DFT results

monoclinic Na<sub>2</sub>GeS<sub>3</sub> (1 1 -1) surface (P2<sub>1</sub>/c, No. 14)
functional: r2SCAN+rVV10
remark: perhaps lowered by a distortion
γ<sub>surf</sub>: 0.41 J/m2

TaRu7 (P-6m2)
functional: r²SCAN
G: 165 GPa
Young's modulus of elasticity: 422 GPa

monoclinic SnCdAg<sub>2</sub>SeS<sub>3</sub> (Cm, No. 8)
functional: r²SCAN
enthalpy of formation: -0.44 eV atom⁻¹

triclinic ReCd<sub>7</sub>Hg<sub>8</sub>Te<sub>8</sub>S<sub>8</sub> (P1, No. 1)
functional: r²SCAN
volume: 30.1 Å^3/atom

orthorhombic Ag<sub>2</sub>Mg<sub>5</sub>Ba (Immm, No. 71)
functional: r²SCAN
volume: 25.6 Å^3/atom

Heusler Co2TiAl (Fm-3m), (331) surface
functional: r²SCAN
γ<sub>surf</sub>: 2.80 J/m2

orthorhombic In<sub>4</sub>Ba<sub>5</sub>Te<sub>4</sub>S<sub>7</sub> (0 1 0) surface (Imm2, No. 44)
functional: r2SCAN+rVV10
γ<sub>surf</sub>: 0.33 J/m2

cubic CoFeMnGe (F-43m, No. 216)
functional: r²SCAN
volume: 11.4 Å^3/atom

trigonal AlCo<sub>2</sub>Si<sub>2</sub> (P-3m1, No. 164)
functional: LDA
net magnetization: 0.00 μB per atom

Ti2SnSi3 (C2221)
functional: r²SCAN
net magnetization: 0.00 μB per atom

orthorhombic Fe<sub>14</sub>MnSi (Cmmm, No. 65), Ni interstitial defect
functional: r²SCAN
remark: with the framework broken
binding energy of an extra nickel atom to the host lattice: -2.88 eV

BeSiAsP (Cc)
functional: r²SCAN
net magnetization: 0.00 μB per atom

monoclinic VNa<sub>2</sub>F<sub>5</sub> (P2<sub>1</sub>/c, No. 14)
functional: r2SCAN+rVV10
volume: 12.4 Å^3/atom

cubic Zn<sub>2</sub>Mo<sub>3</sub>N (2 2 1) surface (P4<sub>1</sub>32, No. 213)
functional: r2SCAN+rVV10
γ<sub>surf</sub>: 2.53 J/m2

rhombohedral OsTi<sub>11</sub>B<sub>24</sub> (R-3m, No. 166)
functional: r²SCAN
enthalpy of formation: -0.99 eV atom⁻¹

cubic Ga<sub>12</sub>CoY<sub>4</sub> (Im-3m, No. 229)
functional: revTPSS
calculated E<sub>g</sub>: 0.00 eV

dolomite-type BaTiB<sub>2</sub>O<sub>6</sub> (R-3, No. 148)
functional: r²SCAN
volume: 12.0 Å^3/atom
expt.: volume = 11.92 Å³/atom (diffraction)

AsN9 (P21/c)
functional: HSE06
calculated min. direct gap: 4.56 eV
calculated fundamental gap including spin–orbit effects: 4.51 eV

PbTi15O32 (P-4m2)
functional: r2SCANh
calculated E<sub>g</sub>: 3.45 eV

hexagonal Ni<sub>5</sub>LiSi<sub>3</sub> (11-22) surface (P6<sub>3</sub>/mcm, No. 193), spin-restricted
functional: r²SCAN
γ<sub>surf</sub>: 1.44 J/m2

orthorhombic MgSiN<sub>2</sub> (Pna2<sub>1</sub>, No. 33), K interstitial defect
functional: r²SCAN
remark: may include the filling of a band
binding energy of an extra potassium atom to the host lattice: -8.86 eV
insertion voltage for a single K atom: -8.86 V

rhombohedral CuIr<sub>3</sub> (R-3m, No. 166)
functional: r²SCAN
net magnetization: 0.00 μB per atom

orthorhombic TiO<sub>5</sub>S (P2<sub>1</sub>2<sub>1</sub>2<sub>1</sub>, No. 19)
functional: an optimally tuned hybrid (PBE-based)
excess of the minimum direct energy gap over E<sub>g</sub> as predicted by the optimally tuned hybrid: 0.02 eV
tuned amount of Fock exchange in the short range: 20.4 %
position variance ⟨r²⟩ − ⟨r⟩² of the tuning Wannier function: 1.15 Å²

tetragonal Zn<sub>2</sub>CdMgSe<sub>4</sub> (I-42m, No. 121)
functional: r2SCAN+rVV10
volume: 24.7 Å^3/atom

inverse perovskite PbSr<sub>3</sub>O (1 0 0) surface
functional: r²SCAN
γ<sub>surf</sub>: 0.83 J/m2

tetragonal CdCuAgGeSe<sub>4</sub> (I-4, No. 82)
functional: r2SCAN+rVV10
enthalpy of formation: -0.37 eV atom⁻¹

triclinic W<sub>2</sub>NbFeLi<sub>4</sub>O<sub>12</sub> (P1, No. 1)
functional: r²SCAN
highest magnetic moment on any atom: 3.81 Bohr magnetons
magnetic polarization J: 0.00 T
energy of the lowest non-ferromagnetic order relative to the ferromagnetic state: -19 meV per magnetic atom

rhombohedral NiCo<sub>2</sub>V (0001) surface (R-3m, No. 166)
functional: the study of a molecule's splitting in DFT (RPBE, on a path from the gas that only a learned potential relaxed)
remark: on the VNi3 side of (0001)
E<sub>a</sub>(H<sub>2</sub>S(g) dissociative adsorption, RPBE): 0.00 eV

monoclinic SnAu<sub>2</sub>HgSe<sub>3</sub>S (0 1 0) surface (Cm, No. 8)
functional: r²SCAN
remark: on (010), next to Au
H<sub>2</sub> dissociation barrier starting from the gas-phase molecule at the r2SCAN level: 0.911 eV
dissociative chemisorption energy of H<sub>2</sub> with fragments on neighbouring sites at the r²SCAN level: 0.62 eV
transition-state energy E<sub>TS</sub> for dissociative adsorption of H<sub>2</sub> (r²SCAN): 0.91 eV

triclinic Cr<sub>2</sub>Cu<sub>5</sub>O<sub>10</sub> (0 1 -1) surface (P-1, No. 2)
functional: r2SCAN+U+rVV10
γ<sub>surf</sub>: 0.70 J/m2

monoclinic HgCu<sub>2</sub>GeSeS<sub>3</sub> (Cm, No. 8), substitutional W on the Cu site
functional: a hydrogen-like model (on r2SCAN's band mass)
remark: a hydrogen-like estimate
donor ionisation energy (E<sub>C</sub> − E<sub>D</sub>): 0.01 eV

orthorhombic GaLuN<sub>2</sub> (Pna2<sub>1</sub>, No. 33)
functional: HSE06
enthalpy of formation: -1.03 eV atom⁻¹